Computed values

GeSi2N4 (space group R3m), +2.4% biaxial strain in the (11-20) plane by DFT (PBE) -> calculated band gap 2.37 eV
rosiaite-type PbSb2O6, +2.4% (10-10) biaxial strain by rev-vdW-DF2 -> mean electron effective mass 0.38 electron masses
ordered Sn0.5Ge0.5O (space group P4/nmm) by rVV10 -> volume 16.8 Å³ per atom
BaZrO2Cl2 (space group P4mm), at 16 GPa by DFT-LDA -> calculated smallest direct gap 2.077 eV
TaGeC2 (space group P63mc) by r2SCAN meta-GGA -> formation energy 0.27 eV per atom
Mg3Se2Te (space group P3m1), +1.5% biaxial strain parallel to (0001), zero out-of-plane strain by PET-OMat-S (machine-learned potential) -> energy relative to the unstrained cell 3.753 meV/atom, mean in-plane stress, positive in tension 1.323 GPa
HfWO5 (space group I4mm) by PW91 -> calculated smallest direct gap 1.437 eV
LiF (space group Fm-3m) by DFT (PBE) (remark: without LO-TO splitting) -> highest zone-center phonon frequency 279 cm⁻¹ [expt.: highest zone-centre phonon 305.2 cm⁻¹]
Zn6SeTe5 (space group Cmmm) by r2SCAN meta-GGA -> formation energy -0.26 eV per atom
ordered In0.2Al0.8Sb (space group R3m) by DFT (PBEsol) (remark: doubtful) -> mean electron effective mass 0.16 electron masses
alpha-Zr, -2.4% (0001) biaxial strain by DFT-LDA -> lowest optical phonon at the zone centre (negative if imaginary) 34.62 cm⁻¹
NiO (space group P63/mmc) by DFT (PBE) -> net magnetic moment 0.00 μB per atom
Co2CrVO6 (space group C2) by PBE+U -> formation energy -1.89 eV per atom
Cs2SiF6 (space group Fm-3m), on the lattice of Tl2SiF6 by DFT (PBEsol) -> lowest optical phonon at the zone centre (negative if imaginary) 84.67 cm⁻¹, mean electronic relative permittivity 2.229, long-wavelength refractive index (mean over directions) 1.493, birefringence (extraordinary less ordinary index) 0.000 [expt.: unstrained Cs2SiF6 (cubic, Fm-3m): refractive index 1.391 (at 589 nm)]
K2Zn3P2Br2 (space group Ima2), [001]–[100] shear strain: +4.5% by RPBE -> hole mass (harmonic mean over directions) 1.193 m_e
ordered W0.25Mo0.75N (space group P63mc) by r2SCAN meta-GGA -> volume 10.1 Å³ per atom
ordered W0.5Mo0.5Te2, two-dimensional (2D) nanosheet, biaxial strain ε∥ = +1.2% by DFT (PBE) -> hole mass (harmonic mean over directions) 0.496 m_e, energy relative to the unstrained cell 3.531 meV/atom, mean in-plane stress, positive in tension 1.223 N/m
ordered NiSi0.25Ge0.75 (space group P21/m), +0.8% (010) biaxial strain by PET-OMat-S (machine-learned potential) -> volume 13.3 Å³ per atom
GaAl2P3 (space group I-4m2) by GW (G0W0@PBE) -> calculated smallest direct gap 2.603 eV
Ga3NP2 (space group P3m1) by revPBE -> bulk modulus 86 GPa
MoRuSi (space group F-43m) by DFT (PBEsol) -> volume 15.9 Å³ per atom
Fe6PtAu (space group P4/mmm) by DFT (PBEsol) -> lattice constant a 3.698 Å, lattice constant c 7.376 Å, density 11.97 g/cm³, mean distance to the nearest neighbour 2.599 Å, shortest distance from Au to its first shell of neighbours 2.615 Å, longest distance from Au to its first shell of neighbours 2.629 Å
Ni3Fe (space group R-3m), -2% (0001) biaxial strain by DFT (PBE) -> density of states within about 0.2 eV of the Fermi level 1.190 states/eV per atom, mean Fermi velocity 2.818 10⁵ m/s, spin polarisation near the Fermi level -57.87 %, largest spin moment on one atom 2.272 μB [expt.: unstrained Ni3Fe (Pm-3m): ordered moment 2.97 μB (for Fe, neutron diffraction)]
ordered Sn0.5Si0.5O2 (space group C2), +1.2% (010) biaxial strain by PBE+D3(BJ) -> hole mass (harmonic mean over directions) 4.445 m_e, mean in-plane stress, positive in tension 0.722 GPa
LiMg14Hf (space group Amm2) by SevenNet-0 (machine-learned potential) -> volume 22.4 Å³ per atom
NbWSe2Te2 (space group P3m1) by DFT-LDA (remark: doubtful) -> density of states within about 0.4 eV of the Fermi level 0.481 states/eV per atom
Mg2PBr (space group R3m) by GW (G0W0@PBE) -> calculated smallest direct gap 1.359 eV
Zr2VCN2 (space group P-3m1) by DFT (PBE) (remark: doubtful) -> lattice constant a 3.197 Å, lattice constant c 7.654 Å, density 6.702 g/cm³, mean distance to the nearest neighbour 2.222 Å
Ni2Pd2GeSi3 (space group Pm) by LAK -> density of states within about 0.2 eV of the Fermi level 0.272 states/eV per atom
Co (space group Fm-3m) by r2SCAN meta-GGA -> volume 10.8 Å³ per atom [expt.: volume 11.13 Å³/atom (diffraction)]
Cd3Se2Te (space group P3m1), +1% (0001) biaxial strain by DFT-LDA -> volume 29.8 Å³ per atom
CuAu-ordered Ga0.5Al0.5N, -1% (110) biaxial strain by DFT (PBE) -> strain normal to the (110) plane 1.016 %